First-principles data

| Compound | Symmetry | Case | Functional | Remark | Result | measured |
|---|---|---|---|---|---|---|
| Ge1 Ni1 Pt1 Si1 | No. 31 | (100)-oriented surface, 7.0 Å slab | DFT (PBE) | doubtful: it includes the strain energy of another functional's geometry | surface formation energy 1.49 J/m^2 | - |
| zinc-blende AlP | F-43m | (110) surface, 3.8 Å film | hybrid DFT (HSE06) | - | calculated band gap 3.05 eV | bulk AlP (F-43m): band gap 2.45 eV (300 K, indirect absorption edge) |
| moncheite (PtTe$_{2}$) | - | - | DFT (PBEsol) | - | V/N 24.0 A^3/atom | volume 24.43 Å³/atom (diffraction) |
| Al3 As2 P1 | No. 44 | - | DFT (PBEsol) | - | a-axis lattice constant 3.967 Å; cell parameter along the b axis 11.90 Å; c lattice constant 5.609 Å; mass per unit volume 3.284 g/cm3; avg. NN distance r$_{NN}$ 2.401 Å; average distance between Al and its 4 nearest neighbours 2.429 Å | - |
| C2 Nb1 Ta1 | - | (110) thin film, ~11 Å thick ({100} of the parent cubic lattice), outermost Nb replaced by Hf | DFT (PBEsol) | doubtful | density of states N(E) averaged over approximately E$_{F}$ ± 0.2 eV 0.341 states/eV per atom | - |
| Sn3SSe5 | Cm | sheet, 1 layer | r²SCAN+D3(BJ) | - | formation energy from the elements -0.38 eV per atom | - |
| TiNbO4 | - | (100) film, about 10 Å thick ({110} on the underlying tetragonal axes), with S for the outermost O | DFT (PBEsol) | - | net magnetization 0.06 μB per atom | - |
| CdZnTe2 | I-42d | (110) surface, 11.1 Å film | HSE06@PBE | - | CBM depth below vacuum 3.39 eV | - |
| CdI2-type HfSe$_{2}$ | - | isolated sheet, 3-layer-thick film | DFT (PBE) | - | VBM depth below vacuum 5.43 eV | - |
| Br1 I1 Pb1 | No. 160 | - | HSE06@PBE | - | calculated minimum vertical band gap 3.091 eV | - |
| pyrite-type PdAs$_{2}$ | - | Sb$_{\mathrm{As}}$ center, substituted fraction x = 1/16 | DFT (PBE) | - | a-axis lattice constant 6.109 Å; average distance from the dopant site to its 4 nearest neighbors 2.621 Å; lattice volume change on a per-atom basis 1.661 % | - |
| Cd1 Sb1 | No. 61 | (001)-oriented surface, 4.4 Å slab | DFT (LDA) | - | VBM depth below vacuum 4.67 eV | - |
| Ba1 O9 Sr2 Ti3 | No. 164 | Cl$_{\mathrm{O}}$ center (site 2 of 2), substituted fraction x = 1/18 | AM05 | doubtful: it includes the strain energy of another functional's geometry | ΔE$_{sub}$ 3.21 eV | - |
| Hf2 N2 O1 | No. 12 | - | DFT (r2SCAN) | - | V/N 11.8 A^3/atom | - |
| Ge1 Si3 | No. 12 | (001)-oriented surface, 13.4 Å thick hydrogen-passivated film | HSE06@PBE | - | calculated band gap 1.64 eV | - |
| Cl3 I3 K2 Re1 | No. 42 | - | DFT (PBE) | - | net magnetization 0.33 μB per atom | - |
| Sn2CGe | R3m | (11-20) surface, 5.8 Å film | DFT (PBE) | doubtful: it includes the strain energy of another functional's geometry | surface formation energy 0.27 J/m^2 | - |
| Fe7 Ni1 | No. 65 | Fe$_{\mathrm{Ni}}^{×}$ center, Ni-rich limit, 32-atom supercell | PET-OMat-S (machine-learned potential) | - | E$_{f}$ -0.13 eV | - |
| Mg2Pt3O8 | R-3m | - | MACE-MPA-0+D3(BJ) (machine-learned potential) | - | formation energy from the elements -1.35 eV per atom | - |
| Cd1 Mg1 O6 Zn4 | No. 5 | - | DFT (PBEsol) | - | V/N 12.5 A^3/atom | - |
| Hf4CN2 | I-4m2 | Sn substituting for Hf (4-fold site), 1 in 20 | r²SCAN+D3(BJ)-ATM | - | density of states N(E) averaged over approximately E$_{F}$ ± 0.4 eV 0.397 states/eV per atom | - |
| Au4 Co1 Cu1 Sn2 | No. 107 | - | DFT (PBE) | - | net magnetization 0.17 μB per atom | - |
| Ga3 In5 P4 Sb4 | No. 6 | - | MACE-MPA-0 (machine-learned potential) | - | V/N 28.8 A^3/atom | - |
| LiHS | Pmc21 | neutral S vacancy (site 2 of 2), 24-atom cell | DFT (LDA) | - | calculated largest gap near E$_{F}$ 3.360 eV; calculated energy gap between occupied and unoccupied states 3.360 eV | - |
| rutile WO$_{2}$ | No. 136 | (110)-oriented surface, 10.5 Å slab | DFT (PBEsol) | - | avg. NN distance r$_{NN}$ 1.941 Å; height difference between the highest and lowest nuclei in the film 9.941 Å; shortest interatomic distance 1.859 Å | - |
| Pt1 S8 Sn1 Zr2 | No. 12 | isolated sheet, 1-layer | DFT (LDA) | - | CBM depth below vacuum 5.72 eV | - |
| Mo1 Se1 Te1 | No. 186 | - | rev-vdW-DF2 | - | a-axis lattice constant 3.419 Å; c lattice constant 13.49 Å; mass per unit volume 7.357 g/cm3; avg. NN distance r$_{NN}$ 2.610 Å; mean layer spacing 6.747 Å | - |
| Ge1 Pd1 Pt1 Si1 | No. 31 | (100)-oriented surface, 3.6 Å slab | DFT (LDA) | - | density of states N(E) averaged over approximately E$_{F}$ ± 0.2 eV 0.600 states/eV per atom | - |
| N2 Nb1 Ta1 | No. 38 | V$_{\mathrm{Ta}}^{×}$ center, referenced to the elemental phases, 32 atoms per supercell, biaxial ε$_{∥}$ = +3% in (11$\bar{2}$0) | DFT (r2SCAN) | - | E$_{f}$ 2.37 eV | - |
| Ir1 Mn3 | No. 194 | - | DFT (PBE) | - | a-axis lattice constant 5.166 Å; c lattice constant 4.042 Å | - |
| Pd1 Pt1 Si1 | No. 157 | V$_{\mathrm{Si}}^{×}$ center (next to 6 Pd and 3 Pt), 27-site supercell, all Δμ = 0 relative to the elemental phases | DFT (PBE) | - | E$_{f}$ 2.77 eV | - |
| WMoS4 | Pm | sheet, 3 layers | PBE+D3(BJ) | - | calculated minimum vertical band gap 1.561 eV | bulk WMoS4 (alloy, P63/mmc): smallest direct gap 1.85 eV (photoluminescence) |